First-principles data

When TlAgF6 (P-1) is calculated with r2SCAN, the density is 5.84 g/cm³, the energy above competing phases is 39 meV/atom and the cohesive energy is 2.82 eV/atom.
We ran r2SCAN on LiLu$_{2}$Cl$_{6}$ (C2/m) and found that its largest atomic moment is 0.18 μB, its magnetisation is 0.00 T and its lead of parallel spins over the best other order is -3 meV per magnetic atom.
When Al$_{2}$O$_{2}$ClF (P2$_{1}$/m) is calculated with r2SCAN, the volume is 13.4 Å³/atom.
We ran r2SCAN on DyRhPd6 (Fm-3m) and found that its energy of formation is -0.42 eV/atom.
We ran PBE on Cs$_{2}$KAs (P6$_{3}$/mmc) and found that its density is 3.42 g/cm³, its energy above competing phases is -9 meV/atom and its cohesive energy is 1.61 eV/atom.
We ran r2SCAN+rVV10 on Nd2O2(SO4) (C2/c) and found that its bulk modulus is 127 GPa.
We ran PBE on MoFe$_{2}$B$_{4}$ (Immm) and found that its net moment is 0.00 μB/atom.
As measured, CoBe (Pm-3m) has a density of 6.307 g/cm³ (X-ray density). We ran r2SCAN on CsCl-type CoBe and found that its density is 6.62 g/cm³, its energy above competing phases is 4 meV/atom, its cohesive energy is 4.44 eV/atom and its states at Fermi level is 0.85 per eV per atom.
When Te2O5 (P21) is calculated with r2SCAN, the energy of formation is -1.00 eV/atom.
We ran r2SCAN+rVV10 on MgNiSb (I4/mmm) and found that its energy of formation is -0.17 eV/atom.
We ran PBEsol on Na$_{5}$Ni$_{2}$Sn$_{5}$As$_{6}$ (P3m1) and found that its net moment is 0.00 μB/atom.
We ran r2SCAN+U on NiMnCrO4 (Imma) (remark: the magnetic order is undecided) and found that its largest atomic moment is 3.40 μB, its magnetisation is 0.79 T and its lead of parallel spins over the best other order is -48.5 meV per magnetic atom.
When K2HfS3 (Cmc21) is calculated with G0W0@r2SCAN, before the exciton, the computed band gap by G0W0, before the exciton is 3.84 eV.
We ran r2SCAN on Sr2FeIrO6 (P4/mmm) and found that its energy of formation is -2.05 eV/atom.
Experiment gives NbP2O7 (Pa-3) a volume of 13.20 Å³/atom (diffraction). When NbP2O7 (P21) is calculated with r2SCAN, the volume is 14.1 Å³/atom.
We ran r2SCAN on Ba2NiIrO6 (Fm-3m) and found that its gain of a non-collinear order over the lowest collinear one is 2.6 meV per magnetic atom, its gain of a non-collinear order with the crystal held is 3.3 meV per magnetic atom, its gain of the lowest order found, collinear or not, over the try's own is 2.6 meV per magnetic atom and its lead of the lowest order, collinear or not, over parallel spins is 3 meV per magnetic atom.
When BeNiI (P4/nmm) is calculated with r2SCAN+rVV10, the volume is 21.1 Å³/atom.
In the lab, TiFeSi (Ima2) shows a volume of 13.23 Å³/atom (diffraction). When TiFeSi (P$\bar{6}$2m) (no spin) is calculated with r2SCAN, the volume is 12.8 Å³/atom.
When LiTlGeCl$_{4}$ (Cc) is calculated with r2SCAN, the energy of formation is -1.30 eV/atom.
As measured, Li2AuIn (F-43m) has a volume of 16.90 Å³/atom (diffraction). When Li2AuIn (F-43m) is calculated with PBE, the volume is 17.5 Å³/atom.
We ran r2SCAN+rVV10 on HfAuAl (F$\bar{4}$3m) and found that its volume is 20.2 Å³/atom.
We ran r2SCAN on U$_{3}$TiGe$_{5}$ (P6$_{3}$/mcm) and found that its volume is 20.3 Å³/atom.
We ran r2SCAN linear response on NaFeO2 (P3121) (transition: Néel) and found that its Curie-Weiss temperature by linear response is -1516 K, its magnon bandwidth by linear response is 185 meV and its magnon speed by linear response is 58.0 km/s.
When SbTeO$_{5}$F (Imma) is calculated with r2SCAN, the net moment is 0.00 μB/atom.